First-principles data

r2SCAN+SOC run on Ruddlesden–Popper K2SrTa2O7, at 12 GPa finished: computed band-gap energy = 2.66 eV; vs lab value: K2SrTa2O7 (I4/mmm): optical gap = 3.8 eV (roughly, at an unstated temperature, by diffuse reflectance, on a powder)